{"formula": "Mn8Co13Sb8", "sg": "F-43m", "case": "(311) surface", "xc": "r2SCAN", "surface energy [J/m2]": 1.6}
{"formula": "lanthanum gallium carbide (La3GaC)", "sg": "#62", "case": "(100) facet", "xc": "PBEsol", "surface energy [J/m2]": 0.8}
{"formula": "ordered CdTe0.5Se0.5", "sg": "#156", "xc": "r²SCAN+rVV10", "calculated band gap [eV]": 0.6}
{"formula": "manganese carbide (Mn3C2)", "sg": "#167", "xc": "r2SCAN", "bulk modulus [GPa]": 241}
{"formula": "pyrochlore Sn2Ta2O7(331) surface", "xc": "r²SCAN+rVV10", "remark": "perhaps lowered by a distortion", "surface energy [J/m2]": 0.7}
{"formula": "chalcopyrite CuInS2", "sg": "I-42d", "xc": "r2SCAN", "volume [Å³/atom]": 21, "observed": "volume 21.20 Å³/atom (diffraction)"}
{"formula": "CdZn2BeTe4", "sg": "I-42m", "xc": "G0W0 with spin-orbit coupling", "calculated band gap [eV]": 2.6}
{"formula": "KNaBa4C12H7", "sg": "#156", "xc": "r2SCAN", "energy of formation [eV/atom]": -0.3}
{"formula": "ScSbS3", "sg": "#148", "xc": "r²SCAN+rVV10", "net moment [μB/atom]": 0.0}
{"formula": "KV3O8", "sg": "P21/m", "xc": "r²SCAN+rVV10", "bulk modulus [GPa]": 39}
{"formula": "iron silicide (Fe3Si)", "sg": "#139", "case": "(114) facet", "xc": "RPBE", "adsorption energy of C by RPBE [eV]": 2.03, "adsorption energy of O by RPBE [eV]": -0.20, "adsorption energy of C less that of O by RPBE [eV]": 2.23}
{"formula": "barium magnesium sulfide (Ba2MgS3)", "sg": "#62", "xc": "HSEsol", "calculated band gap [eV]": 3.1}
{"formula": "Ti2WNi intermetallic", "sg": "#225", "case": "(331) facet, spin-restricted", "xc": "PBEsol", "work function [eV]": 4.3}
{"formula": "CsZnPH4Br4", "sg": "#62", "xc": "r2SCAN", "energy of formation [eV/atom]": -0.8}
{"formula": "MgRhSn2 intermetallic", "sg": "#14", "case": "(011) facet", "xc": "r2SCAN", "surface energy [J/m2]": 0.5}
{"formula": "cubic perovskite BaNbO3", "sg": "Pm-3m", "xc": "r²SCAN+rVV10", "energy of formation [eV/atom]": -3.2}
{"formula": "Ba3CaAs2F2", "sg": "P-1", "xc": "HSE06+D3", "energy of formation [eV/atom]": -2.4}
{"formula": "cobalt tin germanide (Co9Sn4Ge7)", "sg": "#166", "xc": "r2SCAN", "net moment [μB/atom]": 0.0}
{"formula": "KBa11Mn23BP24", "sg": "Cm", "xc": "HSEsol", "energy of formation [eV/atom]": -1.0}
{"formula": "cesium bismuth oxide (CsBiO2)", "sg": "#15", "xc": "HSE06", "energy of formation [eV/atom]": -1.3}
{"formula": "tantalum platinum carbide (Ta2PtC)", "sg": "#194", "case": "(10-11) facet", "xc": "r2SCAN", "surface energy [J/m2]": 2.3}
{"formula": "Ba2Y2Sc6In4O3", "sg": "#107", "xc": "r2SCAN", "remark": "the magnetic order is undecided", "largest atomic moment [μB]": 0.15, "magnetisation [T]": 0.03, "size of the spin polarisation at Fermi level [%]": 11, "lead of parallel spins over the best other order [meV per magnetic atom]": 1}
{"formula": "Pb2MgNb2O10", "sg": "P21", "xc": "r2SCAN", "volume [Å³/atom]": 12}
{"formula": "vanadium chromium boride (V2CrB6)", "sg": "#191", "case": "spin-restricted", "xc": "r2SCAN", "energy of formation [eV/atom]": -0.6}